First-principles data

MnCo (space group Pm-3m)
functional: r2SCAN meta-GGA
volume per atom: 11 Å^3/atom

fcc titanium
functional: revPBE
volume per atom: 18 Å^3/atom
experimental value: Ti (P63/mmc): volume 17.64 Å³/atom (diffraction)

tetragonal hafnia
functional: DFT-LDA
volume per atom: 10 Å^3/atom
experimental value: HfO2 (P21/c): volume 11.53 Å³/atom (diffraction)

IrCo₇ (space group P6̄m2)
functional: DFT (PBEsol)
volume per atom: 11 Å^3/atom